Simulation summary

compound, symmetry, system, method, remark, result, measured
intermetallic ScMo5, "C2/m, monoclinic", under biaxial strain of +0.75% in the (001) plane, r²SCAN, -, lattice constant a 10.23 Å; lattice constant b 3.202 Å; lattice constant c 6.344 Å; density 8.859 g/cm³; mean distance to the nearest neighbour 2.713 Å; shortest distance from Mo to its first shell of neighbours 2.628 Å, -
YCo4Ga, F-43m, -, HSE, -, elastic constant C44 53.19 GPa; largest spin moment on one atom 2.052 μB; Poisson's ratio (Hill average) 0.392; longitudinal speed of sound in a polycrystal 4.040 km/s; transverse speed of sound in a polycrystal 1.703 km/s; elastic Debye temperature 232.0 K, "YCo4Ga (alloy, P6/mmm): ordered moment = 0.9 μB (for Co, 293 K, neutron powder diffraction)"
Cs2LiRhCl6, P-3m1, -, r²SCAN, -, volume 27.3 Å³ per atom, -
intermetallic Ag3Au2Zn, "P4/mmm, tetragonal", -, PET-OMAD-S (machine-learned potential), -, lowest optical phonon at the zone centre (negative if imaginary) 61.09 cm⁻¹, -
BrCa2Cl5Li2, "P1, triclinic", -, SevenNet-0 (machine-learned potential), -, shear modulus (Hill average) 8.95 GPa; Young's modulus (Hill average) 22.87 GPa; highest zone-centre vibration of the computed cell 277.6 cm⁻¹; energy of mixing from LiCaCl3 and LiCaBr3 in the R3c structure 1.943 meV/atom; Poisson's ratio (Hill average) 0.277; longitudinal speed of sound in a polycrystal 3.540 km/s, -
bixbyite indium oxide, "Ia-3, cubic", "+3% (111) biaxial strain, out-of-plane dimension fixed", DD-r2SCANH, -, calculated band gap 3.03 eV, "unstrained In2O3 (bixbyite, Ia-3): band gap = 2.93 eV"
Ba2CuAu, R3m, -, DFT-LDA, -, energy of formation -0.35 eV per atom, -
intermetallic Ni5Cu, "P4/mmm, tetragonal", -, GGA-PBEsol, without LO-TO splitting, top optical phonon 302 cm⁻¹, -